Simulation summary

Cd2InVAs4 (space group I-4), +1.5% biaxial strain in the (001) plane, other dimensions held
functional: HSE03
remark: doubtful: the k-points may have missed a band edge, or a crossing of bands
calculated band gap E$_{g}$: 0.43 eV

rhombohedral FeTi$_{3}$Hf$_{2}$ (space group R$\bar{3}$m)
functional: PBEsol+DMFT
calculated band gap E$_{g}$: 0.00 eV

Hf2CoAl4 (space group Cm)
functional: HSE12s
calculated band gap E$_{g}$: 0.00 eV

Ca2CrVO6 (space group C2/m)
functional: r²SCAN
calculated band gap E$_{g}$: 0.55 eV

orthorhombic InZr$_{6}$Hf (space group Amm2), +1.6% uniaxial strain along [001], other dimensions held
functional: r2SCAN+SOC
calculated band gap E$_{g}$: 0.00 eV

monoclinic Ca$_{5}$B$_{3}$O$_{9}$F (space group Cm)
functional: HSE
calculated band gap E$_{g}$: 6.02 eV

monoclinic C$_{13}$H$_{10}$N$_{4}$O$_{5}$ (space group C2), -1.5% biaxial strain in the (010) plane
functional: rVV10
calculated band gap E$_{g}$: 1.63 eV

NbW2Mo3Co7 (space group R3m), -2.4% biaxial strain in the (0001) plane
functional: GGA-PBEsol
calculated band gap E$_{g}$: 0.00 eV

monoclinic ordered Ga$_{2}$S$_{0.5}$Te$_{2.5}$ (space group C2/m)
functional: HISS
calculated band gap E$_{g}$: 0.00 eV

CrV2Te4 (space group C2/m)
functional: AM05
calculated band gap E$_{g}$: 0.00 eV

monoclinic NiSiS$_{2}$Se (space group C2/m), on the lattice of PdSiS2Se
functional: HSE
calculated band gap E$_{g}$: 2.17 eV

triclinic C$_{8}$H$_{12}$O$_{4}$ (space group P$\bar{1}$), at 4 GPa
functional: r2SCAN+D3(BJ)
calculated band gap E$_{g}$: 3.51 eV

tetragonal GaCuSr$_{2}$O$_{3}$S (space group P4/nmm), +3.6% shear strain between [001] and [110]
functional: PBEsol+D3
calculated band gap E$_{g}$: 0.64 eV
experiment: unstrained GaCuSr2O3S (P4/nmm): band gap 2.43 eV (powder, diffuse reflectance)

orthorhombic ZnRh$_{3}$ (space group Imm2)
functional: PBEsol+DMFT
calculated band gap E$_{g}$: 0.00 eV

anorpiment (As2S3) (space group P-1)
functional: HSEsol
calculated band gap E$_{g}$: 2.59 eV
experiment: As2S3 (amorphous): optical gap 2.32 eV (298 K, Tauc gap)

beta-PbO (space group Pbcm), at 4 GPa
functional: HSE
calculated band gap E$_{g}$: 2.76 eV
experiment: PbO (massicot (β), Pbcm) at ambient pressure: band gap 2.8 eV (approximate value)

trigonal CdGe$_{3}$C$_{2}$ (space group P3m1)
functional: HSE
calculated band gap E$_{g}$: 0.00 eV

α-NbO$_{2}$, at 1.5 GPa
functional: HSE
calculated band gap E$_{g}$: 1.48 eV
experiment: NbO2 (I41/a) at ambient pressure: band gap 0.88 eV

Pb3O4 (space group Pbam)
functional: B3PW91
calculated band gap E$_{g}$: 2.25 eV
experiment: Pb3O4 (P42/mbc): band gap 2.1 eV (powder, optical)

orthorhombic NiRhMo$_{2}$ (space group Pmmn)
functional: GGA-PBEsol
calculated band gap E$_{g}$: 0.00 eV

orthorhombic WZr$_{3}$N$_{6}$ (space group Cmc2$_{1}$)
functional: vdW-DF3-opt2
calculated band gap E$_{g}$: 1.61 eV

tetragonal Hf$_{4}$CB (space group I4$_{1}$md), on the lattice of Hf4CN
functional: HSE
calculated band gap E$_{g}$: 0.00 eV

Pb2Sn2TeSSe2 (space group Cm)
functional: HSE
calculated band gap E$_{g}$: 0.86 eV

monoclinic K$_{2}$RbAgCl$_{4}$ (space group P2/m)
functional: WC
calculated band gap E$_{g}$: 2.99 eV